Calculated properties

## NaBa4Sb3 (Pnma)
DFT-HSE06 results
theoretical least direct gap: 0.91 eV
theoretical band gap with spin-orbit coupling: 0.73 eV

## DyCuO₂ (R3̄m)
DFT-HSE06 results
remark: 4f levels left out
theoretical least direct gap: 4.01 eV

## Li2CdSnS4 (C2221)
DFT-HSE06 results
theoretical least direct gap: 3.18 eV
theoretical band gap with spin-orbit coupling: 3.17 eV
measured: Li2CdSnS4 (Pmn21): band gap = 3.26 eV (powder, diffuse reflectance); Li2CdSnS4 (orthorhombic, Pmn21): band gap = 3.26 eV

## Ba₂AgO₃ (Cmcm)
DFT-HSE06 results
theoretical least direct gap: 2.15 eV

## CrVO2F6 (Cm)
DFT-HSE06 results
theoretical least direct gap: 3.92 eV

## MgHfN₂ (Fd3̄m), non-spin-polarized
DFT-HSE06 results
theoretical least direct gap: 1.90 eV
density: 8.53 g/cm³

## KIrTe2 (R-3m)
DFT-HSE06 results
theoretical least direct gap: 1.73 eV
theoretical band gap with spin-orbit coupling: 1.25 eV

## HfGeO4 (I41/amd)
DFT-HSE06 results
theoretical least direct gap: 6.19 eV

## PbSn(BO3)2 (R-3)
DFT-HSE06 results
theoretical least direct gap: 5.52 eV

## Zn3N2 (P63mc)
DFT-HSE06 results
theoretical least direct gap: 0.58 eV
measured: Zn3N2 (anti-bixbyite, Ia-3): optical gap = 1.49 eV (direct; sputtered polycrystalline film with about 5 at.% oxygen, Tauc plot)

## Rb2CeO3 (C2/m)
DFT-HSE06 results
theoretical least direct gap: 4.03 eV
theoretical band gap with spin-orbit coupling: 3.89 eV

## PbNb8O21 (P2/c)
DFT-HSE06 results
theoretical least direct gap: 3.94 eV
theoretical band gap with spin-orbit coupling: 3.79 eV

## PbZrO₄ (P2/c)
DFT-HSE06 results
theoretical least direct gap: 3.45 eV

## Ca2Cd15Al2Si6O32 (P-1)
DFT-r2SCAN results
theoretical least direct gap: 1.89 eV

## CrVO4-type InVO₄
HSEsol results
theoretical least direct gap: 4.88 eV
theoretical band gap with spin-orbit coupling: 4.88 eV
density: 4.80 g/cm³
energy above competing phases: -36 meV/atom
measured: InVO4 (phase not stated): density = 4.61 g/cm³ (crystalline phase)

## MoB₆O₁₂ (R3̄)
DFT-HSE06 results
theoretical least direct gap: 4.03 eV
theoretical band gap with spin-orbit coupling: 3.87 eV